r²SCAN run on AlB2-type VB2, +1.5% uniaxial strain along [11-20] finished: mean atomic volume = 8 Å3/atom; vs experimental value: unstrained VB2 (P6/mmm): volume 7.82 Å³/atom (diffraction)
PBEsol run on RuCu2Al (P-3m1), on the lattice of AgCu2Al finished: density of states N(E) averaged over approximately EF ± 0.2 eV = 0.900 states/eV per atom, Drude plasma energy ħω_p averaged over directions = 5.314 eV, ωp (basal plane) = 5.677 eV, Drude ħω_p (c-axis component) = 4.503 eV, mean ρ0 × λ over crystal directions = 8.088 10⁻¹⁶ Ω m², basal-plane ρλ = 7.224 10⁻¹⁶ Ω m²
PBE+D3(BJ) run on MgO (#225) finished: mean atomic volume = 10 Å3/atom; vs experimental value: volume 9.35 Å³/atom (300 K, diffraction)
HSEsol run on ferroselite (FeSe2), +2% uniaxial strain along [001], other dimensions held finished: calculated smallest direct gap = 2.085 eV
PBE run on PbF2 (#225), at 5 GPa finished: mean atomic volume = 17 Å3/atom; vs experimental value: PbF2 (Fm-3m) at ambient pressure: volume 18.02 Å³/atom (diffraction)
r²SCAN run on gamma-TiAl (P4/mmm) finished: mean atomic volume = 16 Å3/atom
PET-MAD-S 1.6 (machine-learned potential) run on GeC (#166), +3% uniaxial strain along [1-100] finished: strain energy per atom = 11.19 meV/atom, uniaxial stress σ (positive in tension) = 9.454 GPa
PBE run on NaCl-type ScSb finished: formation enthalpy = -1.0 eV/atom; vs experimental value: formation enthalpy -224 kJ/mol, or -1.161 eV/atom (298 K, direct synthesis calorimetry)
EAM (force field) run on fcc Au, at 4.5 GPa finished: mean atomic volume = 17 Å3/atom; vs experimental value: Au (Fm-3m) at ambient pressure: volume 16.88 Å³/atom (293 K, diffraction)
rSCAN run on 3C-SiC (F-43m), +1.6% uniaxial strain along [110] finished: mean atomic volume = 10 Å3/atom; vs experimental value: unstrained SiC (F-43m): volume 10.35 Å³/atom (diffraction)
PET-OMAD-S (machine-learned potential) run on YScAl2N4 (#166) finished: mean atomic volume = 10 Å3/atom
PBEsol run on gamma-CuI finished: me* = 0.14 m₀; vs experimental value: electron mass 0.3 m_e (quoted handbook value)
PBEsol run on B1 BaTe, -0.75% uniaxial strain along [001] (remark: without LO-TO splitting) finished: highest Γ-point phonon frequency = 101 1/cm
PBEsol run on ScTiN2 (P4/mmm), 1 + 1 superlattice finished: mean atomic volume = 10 Å3/atom
r²SCAN run on PdAl (#198) finished: calculated energy gap = 0.0 eV
SevenNet-l3i5 (machine-learned potential) run on CaCuSe2 (#123) (remark: without LO-TO splitting) finished: highest Γ-point phonon frequency = 199 1/cm
GFN1-xTB (tight binding) run on rock salt PbTe (#225), +0.75% biaxial strain in the (001) plane finished: strain energy per atom = 3.242 meV/atom, mean in-plane normal stress in the tension-positive convention = 2.208 GPa
GW (G₀W₀@PBE) run on antifluorite Na2Se (Fm-3m), +1% biaxial strain in the (111) plane, other dimensions held finished: calculated energy gap = 3.5 eV
HSE06@PBE run on baddeleyite (ZrO2) finished: calculated energy gap = 5.6 eV; vs experimental value: band gap 5.5 eV
PET-OMAD-S (machine-learned potential) run on KBiS2 (#166) (remark: without LO-TO splitting) finished: highest Γ-point phonon frequency = 246 1/cm
PBEsol run on ordered Ge0.5Si0.5C (#160), +1.6% biaxial strain in the (0001) plane finished: me* = 0.31 m₀
PBEsol run on Mg4RhAu3 (Im-3m) finished: mean atomic volume = 16 Å3/atom
PBE run on TaSi2 (P6222), on the lattice of CrSi2 finished: density of states N(E) averaged over approximately EF ± 0.2 eV = 0.354 states/eV per atom
PBEsol run on rock salt TaC, at 6 GPa (remark: without LO-TO splitting) finished: highest Γ-point phonon frequency = 584 1/cm
PBE run on CuAl2 (#164) (remark: doubtful) finished: Fermi velocity averaged over the Fermi surface = 9.413 10⁵ m/s
PBE run on ordered Mg0.25Zn0.75Se (#8) finished: formation enthalpy = -0.8 eV/atom
PBE run on rock-salt ZrN (Fm-3m) finished: calculated energy gap = 0.0 eV; vs experimental value: band gap 0 eV (NaCl type, a metal, no gap)
PBEsol run on akimotoite (MgSiO3) (#148), at 6 GPa (remark: without LO-TO splitting) finished: highest Γ-point phonon frequency = 803 1/cm; vs experimental value: MgSiO3 (R-3) at ambient pressure: highest zone-centre phonon 802 cm⁻¹ (powder, 293 K, Raman spectroscopy)
PBEsol run on NaCl-type SnAs, at 4.5 GPa finished: calculated energy gap = 0.0 eV
PBE run on ZnO (F-43m), at 9 GPa finished: hole eff. mass (directional harmonic avg.) = 0.412 m₀; vs experimental value: ZnO (wurtzite, P63mc) at ambient pressure: hole mass 0.59 m_e (single value)
PBEsol run on tetragonal TiH2, at 12 GPa (remark: without LO-TO splitting) finished: highest Γ-point phonon frequency = 1470 1/cm
PBEsol run on cubic CaF2, -0.5% biaxial strain in the (001) plane finished: mean atomic volume = 13 Å3/atom; vs experimental value: unstrained CaF2 (Fm-3m): volume 13.59 Å³/atom (diffraction)